Calculated properties

K6OTe2 (space group Fm-3m, cubic) was studied in DD-r2SCANH, where its calculated bandgap equals 3.09 eV.
Hf2CN4 (space group P-3m1, trigonal) (uniaxially strained by +2% along [0001]) was studied in DD-PBE0, where its calculated bandgap equals 3.53 eV.
manganese diantimonide (space group I4/mcm, tetragonal) was studied in DFT-LDA, where its calculated bandgap equals 0.00 eV.
rock-salt SnTe (space group Fm-3m) (-0.75% uniaxial strain along [001]) was studied in DFT-LDA, where its calculated bandgap equals 0.00 eV. Experimentally, unstrained SnTe (Fm-3m) has a band gap of 0.2 eV.
Within BLYP, Cs4H2ClBr (space group P2/m, monoclinic) (at 6 gigapascals) is found to have a calculated bandgap of 2.97 eV.
LaNiAl4Ge2 (space group R-3m, rhombohedral) (+2% biaxial strain in (0001), no Poisson relaxation) was studied in HSE06 hybrid DFT, where its calculated bandgap equals 0.00 eV.
WSiC2 (space group Pmn21) was studied in SG4, where its calculated bandgap equals 0.00 eV.
Within SCAN, SrAuZnSi2 (space group I-4m2, tetragonal) is found to have a calculated bandgap of 0.00 eV.
Within DFT (PBEsol), BiAlF6 (space group R-3, rhombohedral) (at 12 gigapascals) is found to have a calculated bandgap of 5.14 eV.
AlBP2 (space group Pmn2_1, orthorhombic) was studied in M11, where its calculated bandgap equals 5.47 eV.
Sc4Al3N7 (space group R3m, rhombohedral) was studied in r2SCAN meta-GGA, where its calculated bandgap equals 0.70 eV.
Within DFT-LDA, HfSn4S6Se4 (space group P3m1, trigonal) ((0001) plane strained biaxially by +0.75%) is found to have a calculated bandgap of 0.34 eV.